Calculated properties

compound & symmetry & method & result & experiment \\
\hline
K2MgNiF6 & P4/mmm & r2SCAN+rVV10 & formation energy -3.15 eV per atom & - \\
KOs2O5(OH) & C2 & r2SCAN+rVV10 & density 6.45 g/cm³; energy above competing phases 40 meV/atom; cohesive energy 5.03 eV/atom & - \\
La$_{3}$Mg & Pm$\bar{3}$m & r2SCAN meta-GGA & formation energy -0.04 eV per atom & - \\
K$_{4}$CuO$_{4}$ & I$\bar{4}$ & r2SCAN meta-GGA & largest atomic moment 1.03 μB; magnetisation 0.00 T; lead of parallel spins over the best other order -14 meV per magnetic atom & - \\
K$_{3}$TaSnAs$_{4}$ & P2$_{1}$ & r2SCAN meta-GGA & formation energy -0.50 eV per atom & - \\
barite-type RbClO$_{4}$ & - & r2SCAN meta-GGA & electronic permittivity by r2SCAN 2.23 & - \\
Li$_{3}$Fe$_{2}$V$_{3}$O$_{8}$ & P$\bar{1}$ & r2SCAN+U+V & mean U by linear response in r2SCAN 6.27 eV; mean V to the ligands by linear response in r2SCAN 0.73 eV & - \\
Mn$_{3}$Co$_{4}$Sn & Im$\bar{3}$m & GGA-PBE & formation energy 0.01 eV per atom & - \\
NaSnAs & P6$_{3}$mc & r2SCAN+rVV10 & volume 26.8 Å³ per atom & - \\
Gd2MgGa2 & P4/mbm & r2SCAN meta-GGA & magnetic moment 0.00 μB per atom & - \\
RbV$_{2}$OTe$_{2}$ & P4/mmm & r2SCAN meta-GGA & volume 23.7 Å³ per atom & - \\
Lu$_{2}$InAl$_{2}$ & P4/mbm & r2SCAN meta-GGA & formation energy -0.48 eV per atom & - \\
thiogallate-type CdAl$_{2}$Se$_{4}$ & - & HSE06 hybrid DFT & computed least direct gap 3.13 eV & band gap = 2.95 eV (single crystal, 295 K, transmittance and reflectance) \\
BaCr$_{2}$O$_{4}$ & P2$_{1}$/m & r2SCAN+U & computed band gap 2.59 eV & - \\
RhO(OH) & R3m & optB86b-vdW & magnetic moment 0.00 μB per atom & - \\
CaBiO$_{2}$I & P2$_{1}$/m & r2SCAN+rVV10 & computed band gap 3.48 eV & - \\
UMnC$_{2}$ & Pnma & GGA-PBE & magnetic moment 0.28 μB per atom & - \\
Na$_{2}$AgHgF$_{6}$ & P2$_{1}$/c & r2SCAN meta-GGA & formation energy -2.05 eV per atom & - \\
CoGa$_{2}$F$_{9}$ & C2/m & r2SCAN+U & computed least direct gap 2.32 eV & - \\
NdSbO4 & P21/c & r2SCAN meta-GGA & shear modulus 37.7 GPa; Young's modulus 105 GPa & - \\
Cs$_{5}$BiCrO$_{3}$ & Cmcm & r2SCAN meta-GGA & formation energy -1.35 eV per atom & - \\
BaPbFe2O5 & C2 & r2SCAN meta-GGA & formation energy -1.88 eV per atom & - \\
IrPSe & P2$_{1}$3 & HSE06 hybrid DFT & computed least direct gap 2.73 eV & - \\
Li$_{2}$Ca$_{3}$Sb$_{4}$ & P2$_{1}$/c & HSE06 hybrid DFT & computed band gap 0.64 eV & - \\